Computed values

* tetragonal Ca3Al [P4/mmm, tetragonal], lattice fixed to that of Ca3Mg: HISS average Fermi velocity 2.814 10⁵ m/s
* zinc-blende aluminum arsenide, biaxial ε_∥ = -1%, (111) plane: r2SCAN average volume per atom 22.5 Å³/atom [measured: unstrained AlAs (F-43m): volume 22.67 Å³/atom (diffraction)]